First-principles data

According to r²SCAN, rhombohedral MgInGaO₄ (R3m) ((0001) in-plane biaxial strain of -2%) has a strain-induced change in total energy of 9.206 meV/atom and a mean in-plane stress σ∥ (positive = tensile) of -6.406 GPa.
According to r2SCAN+SOC, triclinic LiMgSc₂Pt₂ (P1̄) has a DOS within ~0.4 eV of EF of 0.551 states/eV per atom and an alloy formation enthalpy from the Cmcm parent compounds MgScPt and LiScPt of -0.514 meV/atom.
According to PET-OMat-S (machine-learned potential), monoclinic CuNiGe₃O₈ (Cm) ((100) in-plane biaxial strain of -2.25%) has a cell volume per atom of 10 Å3/atom.
At the WC level, orthorhombic Ba₆NaCd₂In₃ (Immm) shows a DOS within ~0.4 eV of EF of 0.836 states/eV per atom.
According to r²SCAN, rock-salt radium selenide (Fm3̄m) has an average ε∞ of 4.617, a zero-frequency electronic refractive index (directional average) of 2.149 and a birefringence Δn (ne − no) of 0.000.
At the GGA-PBEsol level, tetragonal Sr₂CuInO₃Se (P4/nmm) (using the Sr₂CuInO₃S cell parameters) shows a theoretical minimum direct band gap of 0.718 eV. In experiments on unstrained Sr2CuInO3Se (P4/nmm), the band gap is 1.88 eV (powder, diffuse reflectance).
According to r²SCAN, tetragonal WFe₂Ni (P4/mmm) (under 7.5 GPa pressure) has a relative volume change of -2.999 %.
At the HSE03 level, Li5Pd (P-62m) (remark: without LO-TO splitting) shows a top zone-centre optical mode of 418 1/cm.